With DFT-PBEsol, we obtain for HfTi₂CN₂ (space group P3m1) ((0001) plane strained biaxially by -1.2%) a volume of 10.1 Å³/atom.
Calculations on Ni₄CoSi₁₀ (space group Immm) (ε_[001] = +2%, uniaxial) with MACE-MPA-0 (machine-learned potential) yield a volume of 13.4 Å³/atom.
With PET-MAD-S 1.6 (machine-learned potential), we obtain for Cu₂Nb (space group P6₄22) a volume of 14.1 Å³/atom.
Calculations on NbTa₂SbO₁₀ (space group Pmm2) with DFT-PBEsol yield a volume of 12.4 Å³/atom.
Calculations on AlInNSb (space group Cm) with vdW-DF-cx yield a volume of 20.1 Å³/atom.
With GFN1-xTB (tight binding), we obtain for V₂Ti₂HfN₅ (space group R3̄m) (ε_[0001] = -0.8%, uniaxial) (remark: doubtful: it relaxed to a cell whose proportions differ from the given one's by over 8%) a volume of 8.6 Å³/atom.
Calculations on PbEuS₂ (space group R3̄m) ((0001) plane strained biaxially by -1.5%) with SevenNet-l3i5 (machine-learned potential) yield a volume of 26.2 Å³/atom.
With PBE+D3(BJ), we obtain for TeSe₁₁ (space group C2) ((001) plane strained biaxially by -1.2%) a volume of 24.6 Å³/atom.
Calculations on Ta2O5 (space group I4/mmm) with SevenNet-0 (machine-learned potential) yield a volume of 19.3 Å³/atom. In experiments on Ta2O5 (Pmmm), the volume is 12.73 Å³/atom (diffraction).
Calculations on ZrGe2 (space group Cmcm) (+1.2% uniaxial strain along [100]) with DFT-PBEsol yield a volume of 17.8 Å³/atom. Experimentally, unstrained ZrGe2 (Cmcm) has a volume of 17.78 Å³/atom (diffraction).
Calculations on B2 WMo (space group Pm-3m) (started as CsCl type) with EAM (force field) yield a volume of 15.9 Å³/atom.
With MACE-MPA-0 (machine-learned potential), we obtain for Pb2GeSe3 (space group P3m1) a volume of 27.5 Å³/atom.
Calculations on NiNa₂O₂ (space group Cmc2₁) with DFT-PBEsol yield a volume of 11.7 Å³/atom. When it is measured, the volume is 11.84 Å³/atom (diffraction).
With PBE+D3, we obtain for In₂SeS (space group P6̄m2) a volume of 28.8 Å³/atom.
Calculations on matlockite PbFCl ((100) plane strained biaxially by -3%) with DFT-r2SCAN yield a volume of 19.8 Å³/atom. Measurements on unstrained PbFCl (P4/nmm) find a volume of 20.40 Å³/atom (diffraction).
Calculations on defect chalcopyrite Al₂CdTe₄ ((001) plane strained biaxially by -1.5%) with PET-OMat-S (machine-learned potential) yield a volume of 33.3 Å³/atom.
With DFT (LDA), we obtain for NiPt₂Fe (space group P4/mmm) (remark: not the ground state) a volume of 12.9 Å³/atom.
With DFT-PBEsol, we obtain for Ga₃LuO₆ (space group Cm) (remark: doubtful: it relaxed to a cell whose proportions differ from the given one's by over 8%) a volume of 12.1 Å³/atom.
Calculations on AuK₂As (space group Cmcm) with PET-MAD-S 1.6 (machine-learned potential) yield a volume of 29.5 Å³/atom.
With DFT (LDA), we obtain for Fe (space group I4/mmm) (remark: doubtful) a volume of 9.6 Å³/atom. In experiments on Fe (Im-3m), the volume is 11.76 Å³/atom (298 K, diffraction).
Calculations on Al₃Pt₂ (space group P3̄m1) ((0001) plane strained biaxially by -2.4%) with DFT-PBE yield a volume of 15.8 Å³/atom.
With DFT-PBEsol, we obtain for GeSiO₄ (space group C222₁) a volume of 13.5 Å³/atom.
Calculations on KSbO₃ (space group R3̄) with MACE-MPA-0 (machine-learned potential) yield a volume of 16.0 Å³/atom. When it is measured, the volume is 15.11 Å³/atom (diffraction).
Calculations on PbGe (space group R3̄m) with DFT-PBE yield a volume of 30.2 Å³/atom.
With LAK, we obtain for 2H-SiC (space group P63mc) (-0.75% biaxial strain in the (0001) plane) a volume of 10.3 Å³/atom. Experiment gives unstrained SiC (P63mc) a volume of 10.34 Å³/atom (diffraction).
Calculations on GaAl2PAs2 (space group P3m1) (-2.4% biaxial strain in the (0001) plane) with PET-MAD-S 1.6 (machine-learned potential) yield a volume of 21.2 Å³/atom.
Calculations on NbTiSi₂ (space group Pmmm) with PET-MAD-S 1.6 (machine-learned potential) yield a volume of 15.1 Å³/atom.
With DFT-PBE, we obtain for SiGe₃ (space group P6̄m2) a volume of 23.0 Å³/atom.
Calculations on InScYN₃ (space group C2/m) with DFT-PBEsol yield a volume of 12.7 Å³/atom.
Calculations on AlFeBi₂O₆ (space group R3̄) with DFT-PBE yield a volume of 12.0 Å³/atom.
Calculations on CoFeB₂ (space group Pmc2₁) with DFT-PBE yield a volume of 7.8 Å³/atom.
Calculations on tetragonal scheelite NaO₄I with PET-OMAD-S+D3(BJ) (machine-learned potential) yield a volume of 13.8 Å³/atom. Measurements on it find a volume of 14.18 Å³/atom (diffraction).